LiNiSb₂ (P-3m1) / r²SCAN / calculated band gap: 0.00 eV
lanarkite-type Pb₂MoO₅ / HSE06 / calculated band gap: 3.61 eV; vs experiment: band gap = 4.25 eV (single crystal, optical absorption edge)
BaZr(AsO₄)₂ (C2/m) / HSE06 / calculated band gap: 5.74 eV
BaCu₂Te₂ (Pnma) / HSE06 / calculated band gap: 1.28 eV